DFT results

| Formula | Space group | Case | Theory | Calculated lowest direct bandgap [eV] | experiment |
|---|---|---|---|---|---|
| beta-GaSe | P63/mmc | sheet, 1 layer | r2SCAN+D3(BJ) | 2.652 | bulk GaSe (P63/mmc): smallest direct gap = 1.97 eV (powder, diffuse reflectance) |